Simulation summary

Calculations on SnSiO4 (P-6m2, #187) with PBEsol yield a volume of 22.4 Å³ per atom. Calculations on MgZn5O6 (Cm, #8) (+1.6% isotropic strain within the (001) plane) with PBE yield a volume of 12.5 Å³ per atom. With PBE, we obtain for DyCr2C2 (C2/c) a volume of 12.1 Å³ per atom. With PBE+D3(BJ), we obtain for Mo2Se3Te (P3m1, #156) (-0.5% strain applied along the [11-20] axis) a volume of 20.7 Å³ per atom. With PET-OMat-S (machine-learned potential), we obtain for PtNi2GeSi2 (Pmm2) (at 4 GPa) a volume of 13.0 Å³ per atom. With PET-OMat-S (machine-learned potential), we obtain for Ti4AlGeC2 (P-6m2) (-1.2% biaxial strain in the (0001) plane) a volume of 13.5 Å³ per atom. Calculations on HfZrTi2Ge2Si6 (C2) with PET-OMat-S (machine-learned potential) yield a volume of 15.9 Å³ per atom. With PET-OMat-S (machine-learned potential), we obtain for CsCl-type AgLa (Pm-3m) a volume of 28.2 Å³ per atom. As measured, AgLa (Pm-3m) has a volume of 26.58 Å³/atom (diffraction).